DFT results

Formula & Symmetry & System & Method & Remark & Volume per atom [Å^3/atom] & expt. \\
\hline
ZrHf$_{3}$O$_{8}$ & No. 25 & ε$_{biax}$ = +0.75% in the (100) plane & DFT (PBEsol) & - & 11 & - \\
Mo$_{3}$Mn$_{2}$Sr$_{6}$O$_{18}$ & No. 1 & - & PBE+U & - & 13 & - \\
orthorhombic InS & - & - & SevenNet-0 (machine-learned potential) & doubtful: it relaxed to a cell whose proportions differ from the given one's by over 8% & 26 & volume 23.29 Å³/atom (diffraction) \\
10H-SiC & No. 156 & - & PET-OMat-S (machine-learned potential) & - & 10 & volume 10.34 Å³/atom (diffraction) \\
ZrSi$_{5}$N$_{8}$ & No. 6 & - & DFT (PBEsol) & - & 11 & - \\
GaIn$_{4}$BP$_{6}$ & No. 8 & - & DFT (PBEsol) & - & 22 & - \\
InP2N3 & Cm & - & RPBE & - & 15 & - \\
TaYO$_{4}$ & No. 36 & under 10 GPa & DFT (r2SCAN) & - & 12 & TaYO4 (P2/c) at ambient pressure: volume 12.25 Å³/atom (diffraction) \\